Calculated properties

Rb2YTiCl6 in P-3m1 / r²SCAN+U / net spin moment 0.00 μ_B/atom
ScHSe in P-6m2 / diffusion Monte Carlo on cohesion (with LDA's fixed nodes, against r²SCAN) / DMC correction to the cohesive energy -0.06 eV atom⁻¹
Cr4Mn3As3 in I4/mmm / DFT-PBE / maximum local magnetic moment 3.08 μB / saturation magnetization 0.00 T / magnitude of the spin polarisation P at the Fermi energy 0.0 %
Mg3NiO4 in I4/mmm / r²SCAN+U+rVV10 / volume 9.2 Å3/atom
LiCuP2O6 in C2/c / DFT-r2SCAN / net spin moment 0.00 μ_B/atom
Na3Au2O4F in C2/m / DFT-r2SCAN / volume 13.2 Å3/atom
CrVO4-type InPO4 / DFT-HSE06 / K_HSE06 99 GPa / modulus of rigidity from HSE06 57 GPa / Young's modulus calculated with HSE06 144 GPa [measured: bulk modulus = 97 GPa (powder, synchrotron XRD in a diamond anvil cell)]
Tl2FeAlO4 in I-4 / r²SCAN+U / calculated E_g 2.67 eV